Computed values

- Rb4SCl2 in I4_1/amd: r²SCAN+rVV10 computed direct band gap 2.37 eV
- Sn3GeO5 in P2_1: HSEsol computed direct band gap 2.52 eV, computed Eg^SOC 2.15 eV, density 5.89 g/cm³, decomposition energy ΔEd (compound minus competing phases) 104 meV per atom
- Pb4SCl6 in Cm: HSE06 computed direct band gap 3.14 eV; vs experimental value: Pb4SCl6 (Pb4SeBr6 type, Imm2): optical gap = 2.5 eV (reflection spectra)
- Al2MoO6 in P4_2/mnm: r²SCANh computed direct band gap 2.07 eV, density 4.78 g/cm³, decomposition energy ΔEd (compound minus competing phases) 68 meV per atom
- KMg4(PO4)3 in P-1: r²SCAN computed direct band gap 5.41 eV
- Pb3V2O8 in P2_1/c: HSE06 computed direct band gap 4.17 eV, computed Eg^SOC 3.99 eV
- MgB4 in Pnma: HSE06 computed direct band gap 1.08 eV
- ZnGaPS in P3m1: HSE06 computed direct band gap 2.09 eV
- EuLu2O4 in Pnma: HSE06 computed direct band gap 2.06 eV
- Cs6Cr2O7 in P2_1/c: HSE06 computed direct band gap 3.24 eV, density 4.74 g/cm³, decomposition energy ΔEd (compound minus competing phases) -17 meV per atom
- Cd2Zn2Te3Se in C2: HSE06 computed direct band gap 1.76 eV, computed Eg^SOC 1.52 eV
- KGdPdO3 in C2/m: HSE06 computed direct band gap 2.71 eV, computed Eg^SOC 2.37 eV, density 6.40 g/cm³, decomposition energy ΔEd (compound minus competing phases) -19 meV per atom
- La2Be2GeO7 in P-421m: HSE06 computed direct band gap 5.94 eV, computed Eg^SOC 5.93 eV
- ordered Cd0.25Zn0.75S in P-43m: HSE06 computed direct band gap 2.99 eV, computed Eg^SOC 2.97 eV; vs experimental value: Cd0.25Zn0.75S (alloy, P63mc): band gap = 3.2 eV (film, optical absorption)
- PbBi4Te7 in P-3m1: HSE06 computed direct band gap 0.74 eV, computed Eg^SOC 0.18 eV; vs experimental value: band gap = 0.2 eV
- Bi2Mg2Te5 in P-3m1: HSE06 computed direct band gap 1.15 eV